Simulation summary

[MACE-MPA-0 (machine-learned potential)] trigonal TaSiGe2 [P3m1] (remark: doubtful: it relaxed to a cell whose proportions differ from the given one's by over 8%; without LO-TO splitting): highest zone-center phonon = 397 cm-1
[GGA-PBEsol] tetragonal GaCu2 [I4/mmm] (remark: without LO-TO splitting): highest zone-center phonon = 199 cm-1
[GGA-PBE] trigonal lanthanum yttriate [P3m1], under biaxial strain of +2.4% in the (0001) plane, other dimensions fixed (remark: without LO-TO splitting): highest zone-center phonon = 471 cm-1
[GFN1-xTB (tight binding)] monoclinic SnSi4C2Ge3 [Cm] (remark: without LO-TO splitting): highest zone-center phonon = 670 cm-1
[PET-OMat-S (machine-learned potential)] 2H-gallium(III) antimonide, -1% isotropic strain within the (10-10) plane (remark: without LO-TO splitting): highest zone-center phonon = 214 cm-1 [experiment: GaSb (F-43m): highest zone-centre phonon 226 cm⁻¹ (by Raman scattering, on a bulk sample)]
[GGA-PBE] Al2NP [P3m1], +2.4% uniaxial strain along [1-100] (remark: doubtful: the k-mesh, or the interpolation on it, may be too coarse; without LO-TO splitting): highest zone-center phonon = 630 cm-1
[GGA-PBE] trigonal LaLuO2S [P3m1], under biaxial strain of +1.5% in the (0001) plane, other dimensions fixed (remark: without LO-TO splitting): highest zone-center phonon = 674 cm-1
[GGA-PBE] cubic perovskite barium zirconium oxide, fixed SrZrO3 cell (remark: without LO-TO splitting): highest zone-center phonon = 524 cm-1 [experiment: unstrained BaZrO3 (cubic perovskite, Pm-3m): highest zone-centre phonon 516 cm⁻¹ (single crystal, infrared reflectivity with Kramers-Kronig analysis)]
[LDA] Cu2ScGaO4 [P-3m1] (remark: without LO-TO splitting): highest zone-center phonon = 766 cm-1
[PBE+D3(BJ)] CuGaS2 [P4/mmm], -0.8% uniaxial strain along [001] (remark: without LO-TO splitting): highest zone-center phonon = 344 cm-1 [experiment: unstrained CuGaS2 (chalcopyrite, I-42d): highest zone-centre phonon 372 cm⁻¹ (Raman spectroscopy)]
[r²SCAN] anatase (titanium(IV) oxide) (remark: without LO-TO splitting): highest zone-center phonon = 631 cm-1 [experiment: highest zone-centre phonon 639 cm⁻¹ (anatase, powder, Raman)]
[GGA-PBEsol] cristobalite-type BAsO4 [I-4], +0.75% biaxial strain in the (110) plane (remark: without LO-TO splitting): highest zone-center phonon = 941 cm-1
[PBE+D3(BJ)] tetradymite-type Sb2SeTe2 [R-3m] (remark: without LO-TO splitting): highest zone-center phonon = 180 cm-1 [experiment: highest zone-centre phonon 168 cm⁻¹ (rhombohedral tetradymite-type, 300 K, polarised micro-Raman)]
[GGA-PBEsol] cubic ScRh3C [Pm-3m], fixed ErRh3C cell (remark: without LO-TO splitting): highest zone-center phonon = 374 cm-1
[GGA-PBE] trigonal CdZnSSe [P3m1], +1% isotropic strain within the (0001) plane (remark: without LO-TO splitting): highest zone-center phonon = 277 cm-1
[MACE-MPA-0 (machine-learned potential)] orthorhombic Pb3HfZr2O9 [Cmmm] (remark: without LO-TO splitting): highest zone-center phonon = 777 cm-1
[GFN1-xTB (tight binding)] monoclinic ordered AlP0.5As0.5 [Pm], fixed Ga2PAs cell (remark: without LO-TO splitting): highest zone-center phonon = 361 cm-1
[PBE+D3(BJ)] α-titanium nitride bromide, uniaxially strained by -1.5% along [001] (remark: without LO-TO splitting): highest zone-center phonon = 641 cm-1
[GGA-PBEsol] rhombohedral ordered In0.75Ga0.25As [R3m], +0.8% isotropic strain within the (0001) plane (remark: without LO-TO splitting): highest zone-center phonon = 244 cm-1
[SevenNet-0 (machine-learned potential)] monoclinic MgHg3Zn4S8 [Pm] (remark: without LO-TO splitting): highest zone-center phonon = 328 cm-1
[PET-MAD-S 1.6+D3(BJ) (machine-learned potential)] zincblende boron monophosphide [F-43m] (remark: without LO-TO splitting): highest zone-center phonon = 814 cm-1 [experiment: highest zone-centre phonon 794 cm⁻¹ (zinc blende, 300 K, Raman scattering)]
[r²SCAN] tetragonal InAlPSb [P-4m2] (remark: without LO-TO splitting): highest zone-center phonon = 380 cm-1
[GGA-PBE] B2 ruthenium monosilicide, +2.4% shear, axes [001] and [110] (remark: without LO-TO splitting): highest zone-center phonon = 251 cm-1
[PET-OMat-S (machine-learned potential)] trigonal RuIrNi [P3m1] (remark: without LO-TO splitting): highest zone-center phonon = 245 cm-1